Computed values

| Crystal | Space group | Method | Theoretical band gap [eV] | observed |
|---|---|---|---|---|
| monoclinic Sr2SnO8H8 | P2_1/c, no. 14 | HSE06 | 5.74 | - |
| orthorhombic VCuK2Se4 | Fddd, no. 70 | r2SCAN+rVV10 | 1.16 | - |
| orthorhombic SbSeI | Pnma, no. 62 | HSE06 | 1.99 | band gap = 1.66 eV |
| rhombohedral Sr3TeO6 | R-3, no. 148 | HSE06 | 4.54 | - |